DFT results

MoIn6O12 (R-3, #148) by HSE06 -> calculated Eg (direct) 3.82 eV, calculated fundamental gap including spin–orbit effects 3.74 eV, ρ 6.98 g/cc
Ca2MgTeO6 (P21/c) by HSE06 -> calculated Eg (direct) 5.42 eV
Ga4Ba3O9 (P-1, #2) by HSE06 -> calculated Eg (direct) 4.74 eV, calculated fundamental gap including spin–orbit effects 4.68 eV
NaV3O7 (Pnma) by HSE06 -> calculated Eg (direct) 2.56 eV, ρ 3.27 g/cc, signed distance to the hull of all other phases (positive above) 9 meV/atom
α-GeTe (R3m, #160) by HSE06 -> calculated Eg (direct) 1.09 eV
Cu2BaO2 (I4_1/amd, #141) by HSE06 -> calculated Eg (direct) 2.58 eV, calculated fundamental gap including spin–orbit effects 2.55 eV
Sn2TiO4 (P4_2/mbc, #135) by HSE06 -> calculated Eg (direct) 2.02 eV, calculated fundamental gap including spin–orbit effects 1.98 eV; vs observed: band gap 1.5 eV (powder, surface photovoltage spectroscopy)
AlHg2CuSe4 (I-4, #82) by HSE06 -> calculated Eg (direct) 0.84 eV
TiBa3O5 (I4/mcm, #140) by HSE06 -> calculated Eg (direct) 4.13 eV
NbTaO4 (C2/m, #12) by HSE06 -> calculated Eg (direct) 1.15 eV, calculated fundamental gap including spin–orbit effects 0.84 eV
SnZnCuAgTe4 (I-4, #82) by HSE06 -> calculated Eg (direct) 0.96 eV, calculated fundamental gap including spin–orbit effects 0.70 eV
CuZn2AlSe4 (I-42m) by HSE06 -> calculated Eg (direct) 2.24 eV, calculated fundamental gap including spin–orbit effects 2.18 eV
GaInN2 (I-42d, #122) by HSE06 -> calculated Eg (direct) 1.53 eV, calculated fundamental gap including spin–orbit effects 1.53 eV, ρ 6.65 g/cc, signed distance to the hull of all other phases (positive above) 73 meV/atom; vs observed: In0.5Ga0.5N (alloy, wurtzite, P63mc): band gap 1.75 eV (film, 295 K, optical absorption)
LaYO2(O2) (P21/m) by HSE06 -> calculated Eg (direct) 4.70 eV
Sr2ZnS3 (Pnma) by HSE06 -> calculated Eg (direct) 3.34 eV, calculated fundamental gap including spin–orbit effects 3.32 eV
C2N2 (Pbca, #61) by HSE06 -> calculated Eg (direct) 5.91 eV
ZnCaF4 (I4_1/a, #88) by PBE0 -> calculated Eg (direct) 8.39 eV, ρ 3.87 g/cc, signed distance to the hull of all other phases (positive above) 7 meV/atom
GaTiTaO6 (P42nm) by HSE06 -> calculated Eg (direct) 3.52 eV
Ni5Li3O10 (P1, #1) by r2SCAN+U+rVV10 -> calculated Eg (direct) 0.70 eV
Y2GeTe4 (Fd-3m, #227) by HSE06 -> calculated Eg (direct) 1.20 eV, calculated fundamental gap including spin–orbit effects 1.05 eV
pyrochlore In2Ge2O7 by HSE06 -> calculated Eg (direct) 3.16 eV; vs observed: In2Ge2O7 (C2/m): band gap 4.43 eV
In2TeS2 (I41md) by HSE06 -> calculated Eg (direct) 2.51 eV, calculated fundamental gap including spin–orbit effects 2.38 eV
Bi8Ge5O20(CO4) (I-4) by r2SCANh -> calculated Eg (direct) 4.57 eV, calculated fundamental gap including spin–orbit effects 4.13 eV, ρ 7.17 g/cc, signed distance to the hull of all other phases (positive above) 50 meV/atom
PbBa3O4 (Pmn2_1, #31) by HSE06 -> calculated Eg (direct) 3.83 eV
Bi2O2Te (I4/mmm, #139) by HSE06 -> calculated Eg (direct) 1.71 eV
SrSe3 (P-42_1m, #113) by HSE06 -> calculated Eg (direct) 2.05 eV, calculated fundamental gap including spin–orbit effects 1.95 eV
K3TlTe2O6 (P-3, #147) by HSE06 -> calculated Eg (direct) 4.27 eV, calculated fundamental gap including spin–orbit effects 3.61 eV, ρ 4.40 g/cc, signed distance to the hull of all other phases (positive above) 24 meV/atom
Sr3Co2O6 (R-3c) by HSE06 -> calculated Eg (direct) 2.69 eV
Ba3Sb2S7 (P1, #1) by HSE06 -> calculated Eg (direct) 2.43 eV, calculated fundamental gap including spin–orbit effects 2.35 eV
stishovite (SiO2) (P42/mnm) by B3LYP -> calculated Eg (direct) 7.80 eV, ρ 4.21 g/cc; vs observed: optical gap 8.75 eV (single crystal, 290 K, optical absorption threshold), density 4.287 g/cm³ (stishovite, X-ray density)
GaZnAgS3 (I-42d, #122) by HSE06 -> calculated Eg (direct) 2.33 eV, calculated fundamental gap including spin–orbit effects 2.33 eV, ρ 4.45 g/cc, signed distance to the hull of all other phases (positive above) 16 meV/atom
LaSbO4 (C2/c, #15) by HSE06 -> calculated Eg (direct) 4.27 eV, ρ 6.48 g/cc, signed distance to the hull of all other phases (positive above) 57 meV/atom